{"formula": "Y8Fe5C12", "sg": "C2/m", "xc": "PBE", "largest atomic spin magnetic moment [μ_B]": 1.610}
{"formula": "CdS", "sg": "P-6m2, #187", "xc": "r²SCAN+D3(BJ)", "atomic volume [Å³ per atom]": 21, "experiment": "CdS (F-43m): volume = 24.81 Å³/atom (diffraction)"}
{"formula": "ScBi2FeO6", "sg": "R3, #146", "case": "+3% biaxial strain parallel to (0001), zero out-of-plane strain", "xc": "PBEsol", "average nearest-neighbor distance [Å]": 2.069, "smallest first-neighbour distance of bismuth [Å]": 2.242, "longest Bi bond length in the first coordination shell [Å]": 2.628}
{"formula": "GaAlAs2", "sg": "P3m1, #156", "case": "(0001) plane strained biaxially by -1%", "xc": "HSE06@PBE", "calculated minimum direct band gap [eV]": 1.548}
{"formula": "La2IrSn4", "sg": "Amm2", "case": "+2% biaxial strain in the (010) plane", "xc": "SevenNet-0 (machine-learned potential)", "elastic strain energy [meV/atom]": 5.305, "average in-plane normal stress (+ tensile, − compressive) [GPa]": 1.490}
{"formula": "PbHgTe2", "sg": "R-3m, #166", "xc": "r2SCAN", "DOS near EF (about ±0.2 eV) [states/eV per atom]": 0.326, "average electron speed at the Fermi level [10⁵ m/s]": 6.126}
{"formula": "Ce2TiO6", "sg": "P-3m1, #164", "xc": "PBEsol", "atomic volume [Å³ per atom]": 12}
{"formula": "CoSi", "sg": "Pmmn", "xc": "RPBE", "density of states at the Fermi level [states/eV per atom]": 0.664, "average electron speed at the Fermi level [10⁵ m/s]": 2.769, "near-EF spin polarization [%]": 19.41, "largest atomic spin magnetic moment [μ_B]": 0.397}
{"formula": "Ta3VO8", "sg": "P2/m, #10", "case": "(001) plane strained biaxially by +1%", "xc": "PBE", "cell length a [Å]": 4.882, "lattice parameter b [Å]": 3.030, "c lattice constant [Å]": 9.590, "mass density [g cm⁻³]": 8.449, "average nearest-neighbor distance [Å]": 1.994, "smallest first-neighbour distance of tantalum [Å]": 1.908}
{"formula": "Mg3F2Br4", "sg": "I4/mmm", "xc": "HSE06@PBE", "calculated VBM–CBM gap [eV]": 4.5}
{"formula": "ScInO3", "sg": "R3c", "case": "-4.5% biaxial strain in the (0001) plane", "xc": "PET-OMAD-S (machine-learned potential)", "elastic strain energy [meV/atom]": 47.90, "average in-plane normal stress (+ tensile, − compressive) [GPa]": -14.64}
{"formula": "TiNbO4", "sg": "I-4m2, #119", "case": "[100]–[001] shear strain: +2.25%", "xc": "PBEsol", "average nearest-neighbor distance [Å]": 1.980, "smallest first-neighbour distance of titanium [Å]": 1.973, "longest Ti bond length in the first coordination shell [Å]": 2.009}
{"formula": "Li4SrSe2I2", "sg": "P4/mmm", "case": "+2% uniaxial strain along [110]", "xc": "PBEsol", "harmonic average of the effective mass of holes over crystal directions [m_0]": 0.666, "elastic strain energy [meV/atom]": 1.384, "uniaxial tensile stress (negative in compression) [GPa]": 0.813}
{"formula": "rocksalt ZnO", "sg": "Fm-3m, #225", "xc": "LDA", "calculated VBM–CBM gap [eV]": 1.0, "experiment": "ZnO (phase not stated): band gap = 3.37 eV (bulk literature value)"}
{"formula": "MgSnSi2O7", "sg": "C2, #5", "xc": "r²SCAN+D3(BJ)", "heat of formation [eV/atom]": -2.8}
{"formula": "Y3Au3Sb4", "sg": "I-43d, #220", "case": "(001) plane strained biaxially by +2.4%", "xc": "HSE06@PBE", "calculated minimum direct band gap [eV]": 1.006}
{"formula": "Nb2RuCo", "sg": "P4/mmm, #123", "xc": "PBEsol", "remark": "not the ground state", "DOS near EF (about ±0.2 eV) [states/eV per atom]": 1.094, "average electron speed at the Fermi level [10⁵ m/s]": 2.851, "near-EF spin polarization [%]": -7.07, "GH [GPa]": 47.37, "Hill-averaged Young's modulus [GPa]": 132.9, "c11 [GPa]": 282.4}
{"formula": "B2NAs", "sg": "P3m1, #156", "case": "lattice fixed to that of B2NP", "xc": "PBEsol", "DOS near EF (about ±0.2 eV) [states/eV per atom]": 0.085}
{"formula": "TaWMo2Si8", "sg": "Cmm2, #35", "case": "P = 3 GPa", "xc": "PBE+rVV10L", "DOS near EF (about ±0.4 eV) [states/eV per atom]": 0.237}
{"formula": "TaVW2", "sg": "Pmmm", "xc": "SevenNet-0 (machine-learned potential)", "atomic volume [Å³ per atom]": 16}
{"formula": "AgF2", "case": "2D form", "xc": "PBE+U", "DOS near EF (about ±0.4 eV) [states/eV per atom]": 0.619}
{"formula": "α-Ta", "case": "(001) plane strained biaxially by -2%", "xc": "PBE", "mass density [g cm⁻³]": 16.70, "average nearest-neighbor distance [Å]": 2.860, "smallest first-neighbour distance of tantalum [Å]": 2.860, "longest Ta bond length in the first coordination shell [Å]": 2.860, "strain along the (001) plane normal [%]": 2.499, "experiment": "unstrained Ta (Im-3m): density = 16600 kg/m³ (at STP)"}
{"formula": "Zn2PCl", "sg": "P3m1, #156", "case": "+1.5% biaxial strain parallel to (0001), zero out-of-plane strain", "xc": "PBE+D3(BJ)", "elastic strain energy [meV/atom]": 3.274, "average in-plane normal stress (+ tensile, − compressive) [GPa]": 2.050}
{"formula": "gamma-CuTi-type TiAg", "xc": "WC", "remark": "doubtful", "average electron speed at the Fermi level [10⁵ m/s]": 3.473}
{"formula": "Ga5AlAs6", "sg": "Cm", "case": "+1.6% uniaxial strain along [001]", "xc": "SevenNet-0 (machine-learned potential)", "atomic volume [Å³ per atom]": 24}
{"formula": "WZrSi2O8", "sg": "Pm, #6", "case": "lattice fixed to that of WGeSi2O8", "xc": "BLYP", "calculated VBM–CBM gap [eV]": 0.0}
{"formula": "Cu2AlGaO4", "sg": "P-3m1", "xc": "BLYP", "K0 [GPa]": 146}
{"formula": "Na2YAuCl6", "sg": "Fm-3m, #225", "xc": "PBE", "mass density [g cm⁻³]": 2.999, "average nearest-neighbor distance [Å]": 2.855, "cell length a [Å]": 10.64, "⟨d⟩ from the Na site to its 12 NNs [Å]": 3.764}
{"formula": "Ag4AuNiSn2", "sg": "P-4m2, #115", "xc": "PET-OMat-S (machine-learned potential)", "GH [GPa]": 13.56, "Hill-averaged Young's modulus [GPa]": 38.58, "c11 [GPa]": 89.83, "c12 [GPa]": 76.03, "c13 [GPa]": 79.78, "c33 [GPa]": 96.67}
{"formula": "Al2PAs", "sg": "R3m, #160", "xc": "r²SCAN+D3(BJ)", "atomic volume [Å³ per atom]": 21}
{"formula": "InSbSe2Te", "sg": "R3m", "case": "on the lattice of BiSbSe2Te", "xc": "PBE+D3(BJ)", "lowest zone-centre optic mode frequency (negative when imaginary) [cm-1]": 37.40}
{"formula": "anatase TiO2", "sg": "I41/amd", "case": "-2% uniaxial strain along [110]", "xc": "Buckingham (force field)", "atomic volume [Å³ per atom]": 11, "experiment": "unstrained TiO2 (I41/amd): volume = 11.37 Å³/atom (298 K, diffraction)"}